In the lab, unstrained Tl (P63/mmc) shows a volume of 28.04 Å³/atom (5 K, diffraction). Within PW91, hcp thallium (+0.5% isotropic strain within the (0001) plane) (remark: doubtful: the k-mesh, or the interpolation on it, may be too coarse) is found to have a mean atomic volume of 31 Å³/atom.
Cu2CdPbTe4 [No. 121] was studied in PET-OMat-S (machine-learned potential), where its elastic stiffness c44 equals 17.42 GPa, its VRH Poisson's ratio equals 0.356, its v_L (polycrystal) equals 3.087 km/s, its speed of sound (shear waves, polycrystal) equals 1.460 km/s and its θ_D from the mean sound velocity equals 154.3 K.
Within MACE-MPA-0 (machine-learned potential), RuRhAl2 [No. 123] (ε_[110] = -1%, uniaxial) is found to have a mean atomic volume of 13 Å³/atom.
BaCuO2 [Pmma] was studied in r²SCAN+rVV10, where its mean density of states in a window of roughly ±0.2 eV centred on E_F equals 0.300 states/eV per atom, its electron spin polarization in an energy window around E_F equals 24.08 % and its largest atomic spin magnetic moment equals 0.527 μB.
HfZr3Si2Ge2 [No. 6] was studied in optB88-vdW, where its enthalpy of formation equals -0.8 eV per atom.
Within DFT (PBE), Ge2Si [I4/mmm] is found to have an enthalpy of formation of 0.4 eV per atom.
Sn3C2Ge [No. 156] (at 12 gigapascals) was studied in DFT-LDA, where its mean density of states in a window of roughly ±0.4 eV centred on E_F equals 0.174 states/eV per atom.
Within revPBE, HgZn5S6 [No. 156] is found to have a mean atomic volume of 22 Å³/atom.
SrCaFeNbO6 [No. 216] was studied in DFT (PBE) (remark: doubtful), where its total magnetic moment per atom equals 0.3 Bohr magnetons per atom.
Within DFT (PBE), a sheet of ScFeCl6 (-1% biaxial strain in its plane) is found to have a total magnetic moment per atom of 0.6 Bohr magnetons per atom.
YSc2In2N5 [No. 160] was studied in DFT-LDA, where its calculated band gap equals 1.2 eV.
Within r2SCAN meta-GGA, Cu5NiO4 [No. 31] is found to have a largest atomic spin magnetic moment of 1.550 μB.
RbSr3AsSe2 [P4/mmm] (-1% biaxial strain in the (001) plane) was studied in PET-OMat-S (machine-learned potential), where its mean atomic volume equals 37 Å³/atom.
Within DFT (PBEsol), InAlSb2 [P-4m2] (+2.4% uniaxial strain along [001], other dimensions held) is found to have a lowest optical-branch frequency at the BZ center (negative for an imaginary mode) of 50.23 cm-1.
Heusler MnNi2Sb was studied in DFT (PBE), where its enthalpy of formation equals -0.1 eV per atom.
SnSiO4 [No. 31] (+1.5% isotropic strain within the (100) plane) was studied in GW (G0W0@PBE), where its calculated minimum direct band gap equals 3.711 eV.